Crystal  Space group  System  Method  Remark  Result  measured
Pt7Rh  P4/mmm  -  LDA  -  near-Fermi-level density of states (DOS, window half-width ≈ 0.2 eV) 1.081 states/eV per atom  -
SnGeTe2  -  2D sheet  HSE06@PBE  -  ionisation energy 4.6 eV  -
MoWCo4  F-43m  -  MACE-MPA-0 (machine-learned potential)  -  G_VRH 101.7 GPa; Young's modulus E in the Hill approximation 265.3 GPa; elastic tensor component C11 354.7 GPa; elastic tensor component C12 162.2 GPa; elastic tensor component C44 105.5 GPa  -
K2TaNbO6  R3m  ε_biax = -4.5% in the (11-20) plane  r2SCAN  -  a 5.523 Å; unit-cell edge length c 13.27 Å; density ρ 6.134 g/cm3; average nearest-neighbor distance 2.047 Å; shortest K–X distance (X in the first shell) 2.594 Å; longest K bond length in the first coordination shell 2.929 Å  -
AlBN2  P3m1  under 20 GPa pressure  PBE  -  static dielectric constant ε_0 9  -
laurionite (HPbOCl)  -  [001]–[010] shear strain: +6.75%  LDA  -  electron band mass 0.81 m_e  -
B4SbAs3  P-43m  -  PBEsol  -  Hill-averaged Poisson ratio 0.162; Vickers hardness (empirical model) 17.03 GPa; v_L (polycrystal) 7.120 km s⁻¹; aggregate shear-wave velocity V_S 4.523 km s⁻¹; θ_D from elastic constants 604.8 K  -
WVO4  P21/c  +1.6% (010) biaxial strain, out-of-plane dimension fixed  PBE  -  near-Fermi-level density of states (DOS, window half-width ≈ 0.4 eV) 0.537 states/eV per atom; DOS spin polarization near E_F 36.51 %; highest spin magnetic moment among all atomic sites 1.947 μB; strain energy per atom 6.287 meV atom⁻¹; avg. in-plane stress (+ = tension) 6.090 GPa  -
Hf2Ti2AlN3  P-3m1  at 16 GPa  PBEsol  -  ΔV/V -6.483 %  -
Cd3F2Br4  I4/mmm  -  PBEsol  -  E_form -1.2 eV per atom  -
rock-salt hafnium nitride  -  under 6 GPa pressure  PBE  without LO-TO splitting  highest optical phonon frequency at Γ 509 cm^-1  -
ZrVN2  R-3m  under 6 GPa pressure  r2SCAN  -  cell volume per atom 10 Å³ per atom  -
zinc-blende indium arsenide  -  -  PBEsol  -  Vickers hardness (empirical model) 4.007 GPa; v_L (polycrystal) 4.039 km s⁻¹; aggregate shear-wave velocity V_S 2.182 km s⁻¹; θ_D from elastic constants 238.0 K  Vickers hardness = 3.3 GPa (sphalerite), longitudinal speed of sound = 4.2 km/s, transverse speed of sound = 2.35 km/s, Debye temperature = 249 K (sphalerite)
NbVN2  Pmm2  ε_biax = +1.5% in the (001) plane  r2SCAN  -  cell volume per atom 10 Å³ per atom  -
PtIr3Si4  P4mm  fixed PtNi3Si4 cell  PBEsol  -  near-Fermi-level density of states (DOS, window half-width ≈ 0.2 eV) 0.540 states/eV per atom  -
chromium nitride  I4/mmm  -1% axial strain in the [001] direction  PBEsol  -  cell volume per atom 8 Å³ per atom  unstrained CrN (Fm-3m): volume = 8.92 Å³/atom (diffraction)
CdZnTe2  P-4m2  -1.5% axial strain in the [100] direction  PBEsol  -  strain energy per atom 1.208 meV atom⁻¹; uniaxial stress σ (positive in tension) -0.772 GPa  -
1T-hafnium ditelluride  P-3m1  -  r²SCAN+D3(BJ)  -  elastic tensor component C13 8.44 GPa; elastic tensor component C33 32.98 GPa; elastic tensor component C44 13.29 GPa; Hill-averaged Poisson ratio 0.190  -
W2S3Se  -  2D sheet, uniaxial Δa/a_0 = +4% at fixed transverse dimensions, with a the shortest lattice vector  LDA  doubtful  CBM depth below vacuum 4.0 eV  -
KBiSn2O6  Amm2  -  LDA  -  electron band mass 0.30 m_e  -
Zn2SSe  P-4m2  -  PET-MAD-S 1.6 (machine-learned potential)  -  lowest Γ-point phonon frequency excluding acoustic modes (imaginary reported as negative) 85.22 cm^-1  -
WMoReS6  -  2D sheet, in-plane uniaxial ε = -1.2%, ⊥ shortest lattice translation  r2SCAN  -  near-Fermi-level density of states (DOS, window half-width ≈ 0.2 eV) 0.482 states/eV per atom; strain energy per atom 1.558 meV atom⁻¹; 2D uniaxial stress σ (positive in tension) -1.226 N/m  -
Pb2Hg3S4Se  Imm2  -  PBEsol  -  electron band mass 0.34 m_e  -
NbWTe4  Cm  -  rev-vdW-DF2  -  E_form -0.2 eV per atom  -